DFT results

Crystal, Space group, System, Method, Remark, Result, measured
SiHF3(ads) → SiF3(ads) + H(ads) on tetragonal MoSi2(110) (Mo/Si termination), -, -, optB88-vdW//rev-vdW-DF2, not checked against measurements, "energy change of the surface reaction, each species adsorbed on its own -0.17 eV", -
amorphous In-Zn mixed oxide with a molar In-to-Zn ratio of 1:3, -, "O atom (bonded to 1 In and 3 Zn; 3.66 Å from the defect) at an O vacancy holding one H (charge +1; as H on metal; the missing O was bonded to 1 In and 3 Zn; nearest metals Zn at 2.0 Å, Zn at 2.0 Å, In at 2.4 Å, Zn at 2.4 Å and Zn at 3.2 Å)", r²SCAN, "such values missed their lab check; a learned potential made the glass; the sign means little, as η is near 1", ¹⁷O NMR quadrupolar coupling parameter C_Q -1.40 MHz; asymmetry parameter η of the electric field gradient tensor 0.90, -
an isolated pair of neutral Ni and As atoms, -, "lowest electronic state found, relative to the separate atoms", scalar-relativistic LDA, not checked against measurements, pair interaction energy at an interatomic distance of 0.6 Å 801.5 eV; pair interaction energy at an interatomic distance of 0.7 Å 463.5 eV; pair interaction energy at an interatomic distance of 0.8 Å 273.9 eV; pair interaction energy at an interatomic distance of 0.9 Å 161.1 eV; pair interaction energy at an interatomic distance of 1 Å 93.55 eV; pair interaction energy at an interatomic distance of 1.1 Å 54.58 eV, -
hydrogen adatom on the silicon-terminated NbSi2(10-12) surface, -, -, RPBE//rev-vdW-DF2, the same calculation in rev-vdW-DF2 missed its lab check, formation energy relative to H2(g) -0.32 eV, -
the aqueous equilibrium [Au(H2O)4]³⁺ + SO4²⁻ ⇌ [Au(SO4)(H2O)3]⁺ + H2O, -, "ligand, in any protonation state: sulfate", PBE0-D3(BJ)/SMD//B3LYP-D4 with 12 explicit outer waters, the same calculation in ωB97M-V/SMD missed its lab check; the method's mean absolute error on like measurements is 2.2 log units, log10 of the complex formation constant at 25 °C 10.0, -
a-HfO2 (6.7 OH/nm²), -, "reaction O-H* + HfI4 → O-HfI3* + HI, slab cell with a surface area of 1.19 nm²", r2SCAN+rVV10, not checked against measurements; one patch of a glass that a learned potential made, "final-state energy with products adsorbed, relative to reactants at infinite separation -2.41 eV; reaction energy from the separated reactants to the separated products -1.89 eV; product desorption energy 0.52 eV", -
dissociation of SiClN(C(CH3)(NCH(CH3)2))(CH(CH3)2)* into SiN(C(CH3)(NCH(CH3)2))(CH(CH3)2)* and Cl* on the Si-terminated NiSi2(111) surface, -, -, rev-vdW-DF2, -, breaking Si-Cl bond distance at the TS 2.54 angstrom; modulus of the imaginary harmonic frequency of the transition structure on a rigid slab 147 cm⁻¹; Bader charge on the adsorbate in the transition state (net) -0.49 e; zero-point energy correction to the forward activation energy -0.03 eV, -
a-SiO2 (4.1 OH/nm²), -, "reaction O-H* + SiMe2(NMe2)2 → O-SiMe2(NMe2)* + HNMe2 (SiMe2(NMe2)2 = bis(dimethylamino)dimethylsilane), slab cell with a surface area of 1.45 nm²", optB88-vdW//r2SCAN+rVV10, r2SCAN+rVV10 missed its lab check on barriers; one patch of a glass that a learned potential made; the slab has a lower form, activation barrier from the adsorbed state 0.45 eV; energy of the transition state with respect to the separated reactants -0.99 eV, -
ZnO (P63mc) with Hf on 2.78% of the Zn sites (1.2×10²¹ cm⁻³), -, "periodic array of neutral dopants, at the undoped r2SCAN lattice", r²SCAN, not checked against measurements, average linear lattice strain if the cell were allowed to relax 0.541 %; strain along the c axis if the cell were allowed to relax 0.413 %; lattice strain ε⊥c for an unconstrained cell 0.605 %; linear lattice strain per unit dopant concentration 4.60 Å3; theoretical strain-only band gap change ΔEg on doping -0.022 eV, -
exchange reaction Rh(CH2CHCH2)3(g) + AlH(CH3)2(g) → RhH(CH2CHCH2)2(g) + Al(CH2CHCH2)(CH3)2(g), -, -, transition-state theory with Eckart tunneling on ωB97M-V//ωB97X-D3(BJ), not checked against measurements, log10 of the reaction efficiency k/k_coll at 100 °C in the high-pressure limit -8.6; log10 of the reaction efficiency k/k_coll at 200 °C in the high-pressure limit -8.1; log10 of the reaction efficiency k/k_coll at 300 °C in the high-pressure limit -7.8; log10 of the reaction efficiency k/k_coll at 400 °C in the high-pressure limit -7.6, -
gas-phase reaction [InMe2(OH)]2 → 2 InMe2(OH), -, -, ωB97M-V//PBE0-D3(BJ), not checked against measurements, dissociation enthalpy at 298 K 201.6 kJ mol⁻¹; Gibbs energy change on reaction at 298 K and 1 bar 142 kJ mol⁻¹; Gibbs energy change on reaction at 500 K and 1 bar 99 kJ mol⁻¹; Gibbs energy change on reaction at 700 K and 1 bar 57 kJ mol⁻¹, -
amorphous InGaZnO_x (In/Ga/Zn molar ratio 2/1/1), -, "O atom (bonded to 3 In at 2.06 to 2.15 Å), quenched structure 4, no defects", r²SCAN, such values missed their lab check; a learned potential made the glass, ¹⁷O NMR quadrupolar coupling parameter C_Q 5.48 MHz; asymmetry parameter η of the electric field gradient tensor 0.45, -
clean tungsten (110) surface, -, "MoCl5 adsorbed on a full inhibitor layer of isopropanol (bound by iPrOH → C3H7O* + ½ H2; 4.0 per nm²), less one molecule per cell,, slab cell with a surface area of 1.48 nm²", r2SCAN+rVV10, not checked against measurements, "molecular E_ads, negative for exothermic adsorption -5.28 eV", -
acid hydrolysis of the Si-O bond in SiF3-OB(OH)2 (a borosilicate glass cluster model) with H3O⁺ in aqueous solution, -, "explicit solvation by 3 further H2O, 1 mol dm⁻³ etchant, by an associative mechanism", ωB97M-V/C-PCM//B3LYP-D4, "this method missed its lab check; in ωB97M-V/SMD it lies below a neighboring minimum, so is no barrier from that side; probably too high, as the hydronium must stay beside the bond", "ΔG(TS3, H transfer) vs. separated reactants at 25 °C 63.4 kJ mol⁻¹", -
AlH3(N(CH3)3) adsorbed on Rh(111) precovered with 6.0 Cl per nm², -, lateral cell area: 1.01 nm², rev-vdW-DF2, an adsorbed state may be short-lived; it may split as it lands, nearest surface Rh distance from adsorbate Al 2.40 angstrom; nearest surface Rh distance from adsorbate H 1.64 angstrom; d_Al–N of the adsorbed species 1.97 angstrom; longest C–N bond in the adsorbed species 1.50 angstrom; longest Al–H bond in the adsorbed species 1.87 angstrom, -
H interstitial in amorphous In-Ga-O (In:Ga = 1:1), -, "180-atom supercell, sample 1, EF at the CBM, referenced to ½H2", r²SCAN, a learned potential made the glass; not checked against measurements, "E_f at the most stable site (q = +1) -1.28 eV; defect formation energy at the lowest-energy site (q = -1, only the hydride counted for q = -1) 1.01 eV", -
interstitial hydrogen in low-density amorphous InGaZnO4 (5.53 g/cm³), -, "168-atom supercell, sample 1, EF at the CBM, referenced to ½H2", r²SCAN, a learned potential made the glass; not checked against measurements; includes a lasting rearrangement of the glass, "minimum E_form over sites (q = -1, hydroxyl next to 2 trapped electrons) 0.07 eV", -
the gas-phase addition MoO2Br2 + NH3 → MoO(NH2)(OH)Br2, -, -, r2SCAN-D4//ωB97X-D3(BJ), not checked against measurements, molar reaction enthalpy ΔrH at T = 298 K 18.0 kJ mol⁻¹, -
O at an interstitial site in a-In2O3, -, "at a site where it rests at charge 0 as a peroxide ion, with O bonded to In at 2.24 Å, In at 2.37 Å, In at 2.47 Å, and O bonded to In at 2.28 Å, In at 2.29 Å, In at 2.31 Å", DD-PBE0, "a learned potential made the glass; not checked against measurements, and a related check on crystals missed; a single hole may be bound too weakly; one site in one model", effective correlation energy U -0.63 eV, -
wurtzite-structure Al0.75Sc0.25N with 18.8% cation-site occupancy by hafnium and 6.25% charge-compensating metal-site vacancies, -, "σ = 0, monodomain, single SQS configuration, Al24Sc12Hf9N48", HSE06, not checked against measurements, elastic stiffness coefficient c11 (Voigt notation) 277 GPa; elastic stiffness coefficient c12 (Voigt notation) 167 GPa; elastic stiffness coefficient c13 (Voigt notation) 135 GPa; elastic stiffness coefficient c33 (Voigt notation) 156 GPa; elastic stiffness coefficient c44 (Voigt notation) 123 GPa, -
beta-Ga2O3, C2/m, "C on O's site next to N on O's site, charge 0, spin 1/2, on the O site with 3 Ga at a mean 1.87 Å and the O site with 3 Ga at a mean 1.87 Å, about Cs symmetry, nucleus: O with 3 Ga at 1.84 to 1.96 Å, 3.11 Å from the atom with the most spin, mean of 2 alike", DD-PBE0 on HSE06 geometries, this charge is never the stable one, ¹⁷O Fermi contact term -17.1 MHz; anisotropic ¹⁷O hyperfine coupling constant b (A∥ = a + 2b) -5.20 MHz; ¹⁷O quadrupole coupling constant 6.90 MHz; net unpaired spin inside the atomic Voronoi polyhedron 0.031 electrons, -
low-temperature covellite (CuS), -, lattice parameters a < b < c, r²SCAN, -, a-axis lattice constant 3.756 angstrom; cell parameter along the b axis 6.556 angstrom; c 16.316 angstrom, "a = 3.763, b = 6.568, c = 16.225 Å (8 K, diffraction, on the paper's own axes)"
amorphous Si3N4 surface with 4.3 NH2 nm⁻² and 4.3 NH nm⁻², -, "acetylacetone (enol) adsorbed, slab cell with a surface area of 1.16 nm²", transition-state theory on ωB97M-V//r2SCAN+rVV10, not checked against measurements; one patch of a glass that a learned potential made; the slab has a lower form, "Arrhenius activation energy of molecular desorption at 250 °C 0.65 eV; lg(k_des/s⁻¹), molecular desorption, T = 150 °C 9.6; lg(k_des/s⁻¹), molecular desorption, T = 250 °C 11.1; lg(k_des/s⁻¹), molecular desorption, T = 350 °C 12.1; lg(k_des/s⁻¹), molecular desorption, T = 450 °C 12.8", -
amorphous In-Ga-Zn oxide (In:Ga:Zn = 2:3:1), -, "Ga atom (neighbours O at 1.83, 1.89, 1.94 and 2.31 Å; H at 1.61 Å; nearest metal Ga at 2.90 Å; 1.61 Å from the defect) at interstitial H (charge -1; as H on metal; nearest metals Ga at 1.6 Å, Zn at 1.7 Å, Ga at 2.5 Å, Ga at 3.0 Å and In at 3.0 Å)", LAK ΔSCF on r2SCAN geometries, "not checked against measurements; a learned potential made the glass; usually not the lowest form at this charge; includes a lasting rearrangement of the glass; without the cell's charged background, about 0.2 eV higher per unit of positive charge", Ga 2p XPS binding energy shift vs. the mean over Ga atoms in the defect-free film -0.44 eV, -
WSi2, I4/mmm, "free-standing 1.65 nm diameter [100] nanowire, 51 atoms per repeat, as W17Si34", r²SCAN, "magnetic here, unlike the bulk, perhaps spuriously; functionals differ widely on its moments", "largest atomic moment, m_max 0.47 Bohr magnetons; lowest site magnetic moment (largest moment taken as positive) -0.02 Bohr magnetons; signed sum of atomic magnetic moments in the 51-atom cell 1.30 Bohr magnetons", -
gaseous Ni(acac)⁺, -, "triplet, cation of: (acetylacetonato)nickel", ωB97M-V//ωB97X-D3(BJ), "the singlet is spin-contaminated, so the true gap may differ much", singlet–triplet electronic energy gap (ES − ET) 0.17 eV, -
clean (001) surface of monoclinic WO3, -, "ordered monolayer of the phosphonic acid C4H11O3P (R-PO(OH)2 → RPO3H* + H*, R = butyl, H* on a surface anion), molecular coverage 1.84 nm⁻², 1 per periodic cell", rev-vdW-DF2, "this kind of calculation missed its lab check; such changes were mostly too negative; protons moved, so the layer isn't quite the equation's product", "surface-dipole contribution to the work function change on coating (vacuum-level step, no band bending) -1.19 eV", -
"initially bare MgO(100), after replacing 0.7 O per nm² by 2 Br each", -, 1.41 nm² cell, r2SCAN+rVV10, -, mean Bader charge of added Br bonded to 2 Mg -0.88 e; average Br-Mg distance for added Br with 2 bonded Mg neighbors 2.772 angstrom, -
the aqueous cleavage of the Ga-O bond of [Ga(OH)3-OSi(OH)3]⁻ (a cluster model of a silicate of Ga) by H2O2 (keeping its O-O bond), -, "3 further explicit waters, etchant at 1 mol/L, a path on which the metal first binds the new group", ωB97M-V/SMD//B3LYP-D4, "this method missed its lab check; the metal has fewer neighbors than in many solids, so may react far more easily than its film; the metal may hold too few waters; ωB97M-V's barriers on metals are below measured ones; forms with a further bridge, which can be much lower, were left out", electronic part (gas phase) of the Gibbs activation barrier at 25 °C 115.6 kJ mol⁻¹; continuum solvation contribution to ΔG‡ at 25 °C -31.5 kJ mol⁻¹; ZPE contribution to ΔG‡ at 25 °C -19.3 kJ mol⁻¹; thermal enthalpy contribution to the Gibbs free energy of activation at 25 °C -1.9 kJ mol⁻¹; −TΔS contribution to ΔG‡ at 25 °C 4.1 kJ mol⁻¹, -
the reaction Al(CH3)3* + TaBr5* → Al(CH3)3Br* + TaBr4* on Al-terminated Al3Ta(110), -, -, optB88-vdW//rev-vdW-DF2, this method puts whole depositions too far uphill, "energy change of the surface reaction, each species adsorbed on its own -0.87 eV", -
AlN, -, "zinc-hydrogen pair (Zn_Al–H_i), net charge 0 e", r²SCAN, -, Bader charge of one N atom 1.9 Å from the defect center -1.98 e; Bader charge of one N atom 2.1 Å from the defect center -2.21 e; N Bader charge averaged over 2 atoms located 2.2 Å from the center of the defect -2.21 e; Al Bader charge averaged over 3 atoms located 2.9 Å from the center of the defect 2.41 e; Al Bader charge averaged over 4 atoms located 3.1 Å from the center of the defect 2.42 e; Bader charge of one N atom 3.3 Å from the defect center -2.39 e, -
I-atom loss on electron ionization of gaseous SnFI3 (products: SnFI2⁺ + I + 2 e⁻), -, -, ωB97M-V//ωB97X-D3(BJ), not checked against measurements, thermochemical threshold at 0 K 10.46 eV, -